At the rev-vdW-DF2 level, SnCd4SeTe4 (R3m) shows a density of 6.909 g/cm³, a mean distance to the nearest neighbour of 3.000 Å, a lattice constant a of 4.292 Å, a lattice constant c of 52.33 Å and a mean distance from the Cd site to its 6 nearest neighbours of 3.023 Å.
According to PBE, SiO2 (Pna21) has a volume of 15.6 Å³ per atom. In experiments on SiO2 (P3221), the volume is 12.57 Å³/atom (diffraction).
At the PET-OMAD-S (machine-learned potential) level, Ta2CS (R-3m, rhombohedral) shows a lowest optical phonon at the zone centre (negative if imaginary) of 141.6 cm⁻¹.
According to PBE+D3(BJ), ordered CdS0.5Se0.5 (R3m, rhombohedral) (under biaxial strain of +3% in the (0001) plane) has an energy relative to the unstrained cell of 12.58 meV/atom and a mean in-plane stress, positive in tension of 2.480 GPa.
At the PBEsol level, intermetallic ZnAl (Cm, monoclinic) (under biaxial strain of +1% in the (001) plane) shows a calculated band gap of 0.00 eV.
At the PBE level, the copper scandium aluminum oxide Cu2ScAlO4 (P-3m1, trigonal) shows a lattice constant a of 3.063 Å, a lattice constant c of 11.47 Å, a density of 4.687 g/cm³ and a mean distance to the nearest neighbour of 1.900 Å.
According to rev-vdW-DF2, PbZrNAs (P3m1, trigonal) has a density of states within about 0.2 eV of the Fermi level of 0.418 states/eV per atom and a mean Fermi velocity of 6.866 10⁵ m/s.
At the MS2 level, the yttrium scandium aluminum nitride YSc3AlN5 (Cm, monoclinic) shows a hole mass (harmonic mean over directions) of 0.445 m_e.
At the SevenNet-0+D3(BJ) (machine-learned potential) level, Sr2ZnTeO6 (C2/m) shows an energy of formation of -2.15 eV per atom.
According to PBE, RbAgGeF6 (P3m1, trigonal) (+0.8% uniaxial deformation along [0001]) has an energy relative to the unstrained cell of -0.083 meV/atom and a uniaxial stress, positive in tension of 0.111 GPa.
According to revPBE, SrCoAsO2 (P4/mmm, tetragonal) (remark: doubtful: it includes the strain energy of another functional's geometry) has an energy of formation of -0.54 eV per atom.
According to MACE-MPA-0 (machine-learned potential), ordered In0.5Ga0.5P0.5Sb0.5 (R3m, rhombohedral) (under biaxial strain of +1.5% in the (0001) plane) has a volume of 28.6 Å³ per atom.
According to PBE, Si3C2 (Cm, monoclinic) (-0.8% uniaxial deformation along [010]) has a volume of 11.9 Å³ per atom.
At the PET-MAD-S 1.6 (machine-learned potential) level, Ag2TaNbO6 (R3) (+3% biaxial strain in the (0001) plane) shows an energy relative to the unstrained cell of 16.11 meV/atom and a mean in-plane stress, positive in tension of 6.599 GPa.
According to PBEsol, Co5Pt2Cu (P3m1) has an energy of formation of 0.06 eV per atom.
At the PET-OMAD-S (machine-learned potential) level, intermetallic CuZn (P4/mmm, tetragonal) shows an energy relative to the CuPt type structure of -26.71 meV/atom.
At the PBEsol level, ordered Ta0.5Nb0.5W (F-43m, cubic) shows a bulk modulus of 259 GPa.
At the LDA level, In3P2As (I-4m2, tetragonal) shows a lowest optical phonon at the zone centre (negative if imaginary) of 54.46 cm⁻¹.
At the PET-OMAD-S (machine-learned potential) level, BaPtGe (P213) shows an energy of formation of -0.88 eV per atom.
At the PBEsol level, GaAl4PAs4 (R3m) (-1% biaxial strain in the (0001) plane) shows a calculated band gap of 1.13 eV.
At the PET-OMat-S (machine-learned potential) level, o-HfO2 (Pca2_1, orthorhombic) (+0.8% uniaxial deformation along [100]) (remark: without LO-TO splitting) shows a top optical phonon of 719 cm⁻¹. When unstrained HfO2 (P21/c) is measured, the highest zone-centre phonon is 773 cm⁻¹ (Raman scattering).
According to PBEsol, ordered Sc0.75Al0.25N (P-43m, cubic) (+0.75% uniaxial deformation along [110]) has a hole mass (harmonic mean over directions) of 1.934 m_e, an energy relative to the unstrained cell of 0.284 meV/atom and a uniaxial stress, positive in tension of 0.995 GPa.
According to PET-MAD-S 1.6 (machine-learned potential), SnSi5C6 (P3m1) has a bulk modulus of 196 GPa.
At the LDA level, intermetallic Au4In7Sn (P-43m, cubic) shows a volume of 22.7 Å³ per atom.